First-principles data

TPSS predicts that InBiTe2 (indium bismuth telluride) in R-3m has a formation energy per atom of -0.3 eV/atom.
DFT-LDA predicts that CaY2SnC (calcium yttrium tin carbide) in P4/mmm has a formation energy per atom of -0.6 eV/atom.
r2SCAN+D3(BJ) predicts that intermetallic V3Zn6Al2Ga in C2/m (external pressure of 2 GPa) has a mean atomic volume of 13 A^3/atom.
DFT-LDA predicts that Mg4SSe2Te in P-4m2 (remark: doubtful) has a reciprocal of the direction-averaged inverse hole effective mass of 0.652 m_0.
PET-OMAD-S (machine-learned potential) predicts that intermetallic MgZr2In in Fm-3m has a mean atomic volume of 21 A^3/atom.
LDA (VWN) predicts that α-Bi2O3 in P2_1/c has a computed bandgap energy of 2.2 eV. When Bi2O3 (P21/c) is measured, the band gap is 2.9 eV.
rVV10 gives rhombohedral As2Te3 (biaxially strained by +1.6% in the (0001) plane) a computed bandgap energy of 0.0 eV. As measured, unstrained As2Te3 (amorphous) has an optical gap of 0.83 eV (298 K, from (αħω)^1/2 extrapolation).
DFT-LDA predicts that intermetallic MgZrIrAl in F-43m has a formation energy per atom of -0.7 eV/atom.
HISS gives Ga4CO4 in I-4 an elastic stiffness constant C33 of 183.3 GPa, an elastic stiffness constant C44 of 97.50 GPa, a Poisson's ratio (Voigt–Reuss–Hill average) of 0.290, a longitudinal sound velocity vl (polycrystalline) of 6.399 km/s, an aggregate shear-wave velocity VS of 3.479 km/s and a ΘD (elastic) of 494.5 K.
hybrid DFT (HSE06) predicts that HfMo2NbN4 (hafnium molybdenum niobium nitride) in Pmm2 (remark: doubtful: the average over energy may be far from the value at the Fermi level itself, and can even change the other way) has a density of states within about 0.2 eV of the Fermi energy of 0.236 states/eV per atom.
DFT (r2SCAN) predicts that MgLaNi2P2 in P-3m1 has a density of states within about 0.2 eV of the Fermi energy of 0.478 states/eV per atom, a ħω_p (directional average) of 3.905 eV, a Drude plasma frequency for light polarized in the basal plane of 3.846 eV, a c-axis Drude plasma frequency of 4.023 eV, a directionally averaged resistivity–mean free path product of 15.23 10⁻¹⁶ Ω m² and a ρλ perpendicular to the c-axis of 15.09 10⁻¹⁶ Ω m².
vdW-DF-cx predicts that Au2InSn2Sb (gold indium tin antimonide) in P-4m2 (remark: doubtful: it includes the strain energy of another functional's geometry) has a formation energy per atom of -0.1 eV/atom.
HISS gives Ru in R-3m a density of states within about 0.2 eV of the Fermi energy of 0.648 states/eV per atom and a mean carrier speed at the Fermi energy of 6.979 10⁵ m/s.
WC predicts that In3Al2As2P3 in Imm2 has a computed smallest direct gap of 0.679 eV.
DFT (PBEsol) predicts that MgAg3B (magnesium silver boride) in P6_3/mmc has a lowest optical-branch frequency at the BZ center (negative for an imaginary mode) of -236.4 cm-1.
PET-OMAD-S (machine-learned potential) predicts that SrBiAsO6 in P312 (biaxially strained by -2.4% in the (0001) plane) has a mean atomic volume of 14 A^3/atom.
DFT (PBEsol) gives Sr2IrH5 (strontium iridium hydride) in I4mm (ε_[001] = +3.6%, uniaxial) (remark: without LO-TO splitting) a maximum zone-center phonon frequency (no LO-TO splitting) of 1951 cm-1.
N12 gives In4SnS3 (indium tin sulfide) in I4/mmm a mean atomic volume of 23 A^3/atom.
SevenNet-l3i5 (machine-learned potential) predicts that ScAuF6 (scandium gold fluoride) in R-3 has a mean atomic volume of 15 A^3/atom.
hybrid DFT (HSE06) predicts that CuInSnTe3Se in P1 has a formation energy per atom of -0.4 eV/atom.
DFT (PBEsol) gives Au4Sn3 in I4/mmm a density of states within about 0.2 eV of the Fermi energy of 0.358 states/eV per atom.
DFT (r2SCAN) gives Ge7Si in Cm (+6.75% shear, axes [100] and [010]) an elastic strain energy of 15.30 meV/atom and a shearing stress (τ) of 3.230 GPa.
DFT (PBEsol) predicts that intermetallic HfZrCr4 in F-43m has a mean atomic volume of 14 A^3/atom.
DFT-LDA predicts that C15 TaV2 in Fd-3m has a mean atomic volume of 14 A^3/atom. Experiment gives it a volume of 15.29 Å³/atom (diffraction).
DFT (r2SCAN) predicts that Na3TeF in Pm-3m (biaxially strained by -1.6% in the (001) plane) has a mean atomic volume of 20 A^3/atom.
rev-vdW-DF2 predicts that MgAl2Se4 (magnesium aluminum selenide) in R-3m has a lowest optical-branch frequency at the BZ center (negative for an imaginary mode) of 39.68 cm-1, a direction-averaged lattice contribution to the thermal conductivity at 300 K of 9.137 W m⁻¹ K⁻¹, a lattice thermal conductivity perpendicular to the c axis at 300 K of 13.06 W m⁻¹ K⁻¹, a lattice thermal conductivity in the c direction at 300 K of 1.286 W m⁻¹ K⁻¹ and an average κL at 300 K (isotopically pure) of 9.674 W m⁻¹ K⁻¹.
DFT (PBEsol) gives intermetallic InAu2ZnAl in P3m1 a ρλ along the c-axis of 14.05 10⁻¹⁶ Ω m².
RPA@r2SCAN predicts that B4 MgSe has a ΔE relative to the NiAs-type structure of -6.83 meV/atom.
DFT (PBEsol) gives NaTbO2 (sodium terbium oxide) in I4_1/amd a mean atomic volume of 14 A^3/atom.
sX-LDA predicts that ScTaN2 (scandium tantalum nitride) in R3m (remark: doubtful) has a computed bandgap energy of 0.2 eV.
DFT-LDA predicts that In7SnPb in P312 has a density of states within about 0.4 eV of the Fermi energy of 0.433 states/eV per atom, a maximum phonon frequency at Γ (simulation cell) of 106.8 cm-1 and a ΔH_mix relative to In7Sn2 (P-31m) and In7Pb2 (P-31m) of 0.804 meV/atom.
DFT (r2SCAN) gives Zn4SnSiO8 in F-43m an electron effective mass m* of 0.27 m_0.